DFT results

r2SCAN+D4 predicts that bromine chloride in P4<sub>1</sub>22 has a volume of 30.8 Å³ per atom.

LDA gives Pb<sub>2</sub>HfO<sub>4</sub> in Fmm2 a density of 10.28 g/cm³.

r2SCAN+D4 predicts that TeF<sub>5</sub> in P1 has a volume of 15.9 Å³ per atom.

r2SCAN predicts that Ti<sub>2</sub>TaGe<sub>2</sub> in Cmmm has a formation energy of -0.61 eV per atom.

r2SCAN predicts that SrMg<sub>3</sub>Ge in I4mm has a magnetic moment of 0.00 μB per atom.

r2SCAN gives SrCu<sub>2</sub>SiAs in I4mm a resistivity at 300 K of a square wire 8 nm wide in r2SCAN of 36.0 μΩ cm.

r2SCAN gives Hf<sub>2</sub>GeAs<sub>3</sub> in P-4m2 a density of 9.74 g/cm³, an energy above competing phases of 20 meV/atom, a cohesive energy of 4.99 eV/atom and a states at Fermi level of 0.31 per eV per atom.

r2SCAN+rVV10 with independent particles and G0W0's gap, where absorption reaches 1 per μm predicts that NaBa<sub>3</sub>SnSb in Pmn2<sub>1</sub> (gap: G0W0, wavelength: 1064, thickness: 500) has a photon energy at which absorption reaches 1 per μm of 0.66 eV.

r2SCAN predicts that NiCu<sub>2</sub>Zn in P4/mmm has a resistivity at 300 K of a square wire 8 nm wide in r2SCAN of 15.2 μΩ cm.

r2SCAN, of the electrons alone, at long wavelengths gives BaSbO3 in R-3 a refractive index of 2.444 and a birefringence of 0.017.

r2SCAN predicts that Li2AuVS4 in P-42m has a volume of 25.3 Å³ per atom.

r2SCAN predicts that Ni2BeGa in Fm-3m has a root-mean-square Fermi velocity of 6.35 10⁵ m/s.

HSE06 gives ordered GaSb<sub>0.5</sub>P<sub>0.5</sub> in P-4m2 a calculated least direct gap of 0.82 eV, a density of 4.97 g/cm³ and an energy above competing phases of 78 meV/atom.

r2SCAN+rVV10 predicts that NaAcSb<sub>2</sub>S in P4/nmm has a density of 6.49 g/cm³, a cohesive energy of 3.99 eV/atom and a states at Fermi level of 0.244 per eV per atom.

PBE gives SrBi in P6<sub>3</sub>/mmc a volume of 40.4 Å³ per atom.

As measured, Ag2CO3 (P21/m) has a volume of 12.57 Å³/atom (diffraction). r2SCAN+D4 gives monoclinic silver(I) carbonate a volume of 12.2 Å³ per atom.